First-principles data

[hybrid DFT (HSE06)] MgZn7O8 [P3m1]: total magnetic moment per atom = 0.0 Bohr magnetons per atom
[DFT (r2SCAN)] KBaLaWO6 [F-43m]: ρ = 6.23 g/cm³, E_hull (compound itself excluded from the hull) = 32 meV atom⁻¹, cohesion energy = 6.08 eV atom⁻¹
[DFT (r2SCAN)] Y3C5 [P4/mmm]: transport spin polarisation P_t (negative for minority spin) = 0.00 %, lowest plasma frequency ω_p along any direction = 1.61 eV, ω_p (maximum over directions) = 3.04 eV, resistivity scaling figure of merit ρ_0 × λ = 37.4 10⁻¹⁶ Ω m², best-axis ρλ product = 28.8 10⁻¹⁶ Ω m², ρλ along the worst axis = 92.7 10⁻¹⁶ Ω m²
[DFT (r2SCAN)] chalcopyrite CuGaS2 [I-42d]: calculated E_P at the smallest direct gap = 1.57 eV
[hybrid DFT (HSE06)] HgSb2 [I4_122]: calculated band gap E_g = 0.0 eV
[Boltzmann equation in the hybrid HSE06] Mg2B2O5 [P-1]: HSE06 BTE fraction of phonon thermal conductivity arising from intermode tunneling at room temperature = 6.05 %, ratio of largest to smallest principal lattice thermal conductivity at room temperature from the phonon Boltzmann equation at the HSE06 level = 1.50, κ_L along the lowest-κ direction at room temperature (HSE06, BTE) = 7.47 W/(m K), mode-averaged relative phonon linewidth ⟨Γ/ω⟩ (HSE06 + BTE, 300 K) = 1.49 %, HSE06-BTE ⟨κ_l⟩ at room temperature = 9.45 W/(m K), orientation-averaged phonon thermal conductivity at room temperature for a crystallite size of 20 nm, calculated with the HSE06 hybrid functional = 4.49 W/(m K)
[DFT (r2SCAN)] GeSe2 [Fdd2], (110) surface: γ_surf = 0.3 J m-2
[r²SCAN+U] BaTi(PO4)2 [C2/m]: total magnetic moment per atom = 0.0 Bohr magnetons per atom
[DFT (r2SCAN)] CdSnAsP [Cc]: average volume per atom = 27 Å³ per atom
[DFT (r2SCAN)] BiMn2O6 [P-31m], (10-12) surface: WF = 6.3 eV
[DFT (r2SCAN)] YMgPd [P-62m]: formation energy from the elements = -0.7 eV atom⁻¹
[r²SCAN, from the optical spectrum] Hf4AlC2 [P63/mmc]: ħω_p (Drude) = 3.36 eV
[r²SCAN+rVV10] LiZn2InTe4 [I-42m], (1 0 2) surface: γ_surf = 0.4 J m-2
[DFT (r2SCAN)] YZr2N3 [P-3m1], (10-12) surface: WF = 1.8 eV
[DFT (r2SCAN)] Ti4GaC2 [Cmcm], (0 1 1) surface: γ_surf = 2.4 J m-2
[r²SCAN with independent particles and HSE06's gap, where absorption reaches 1 per μm] Ga2Te5 [C2/m] (remark: by direct transitions alone, 0.50 eV above the indirect gap): threshold energy hν for an absorption coefficient of 1 per micron = 1.19 eV
[DFT (r2SCAN)] columbite MnNb2O6: average volume per atom = 12 Å³ per atom [observed: volume 11.73 Å³/atom (diffraction)]
[the Boltzmann equation for a metal (on r²SCAN's electron-phonon coupling, with PBEsol's spin-orbit correction)] ThOs2SiC [Cmcm]: electron mean free path λ at room temperature (r2SCAN, with any SOC correction) = 5.0 nm, phonon-limited electrical resistivity at room temperature = 57.00 micro-ohm cm, ρ(300 K) for 8 nm × 8 nm wire (r2SCAN, SOC-corrected where applicable) = 43.0 micro-ohm cm, τ_Drude (300 K, r2SCAN, SOC-corrected where applicable) = 13.0 fs, ρ_max/ρ_min over directions (r2SCAN, SOC-corrected where applicable) = 4.72, phonon-limited resistivity at room temperature along the most conductive direction (r2SCAN, with any spin-orbit correction) = 30.50 micro-ohm cm
[r²SCAN+rVV10] rhombohedral GeSe [R3m]: average volume per atom = 23 Å³ per atom [observed: GeSe (Pnma): volume 22.91 Å³/atom (diffraction)]
[DFT (r2SCAN)] Sc8N5 [R-3m], (01-15) surface: γ_surf = 1.8 J m-2
[DFT (r2SCAN)] SrBiVO5 [P-1], (100) surface: γ_surf = 0.5 J m-2
[DFT (r2SCAN)] TbHoFe4 [F-43m]: ρ = 9.31 g/cm³, density of states at the Fermi level = 0.88 per eV per atom
[DFT (r2SCAN)] GaAlAsP [R3m]: calculated min. direct gap = 1.67 eV
[r²SCAN, quasi-harmonic to first order] Cu2InBSe4 [I-4]: average linear CTE at room temperature (r2SCAN) = 10.6 ppm/°C, r²SCAN mean coefficient of linear thermal expansion (CLTE) between 300 and 1000 K = 11.3 ppm/°C, mode-averaged Grüneisen parameter at room temperature calculated with the r²SCAN functional = 1.27, isochoric temperature derivative of pressure at room temperature from r2SCAN = 2.32 MPa/K, linear thermal expansion coefficient along the a axis at room temperature (r2SCAN) = 14.3 ppm/°C, r2SCAN b-axis CTE at room temperature = 14.3 ppm/°C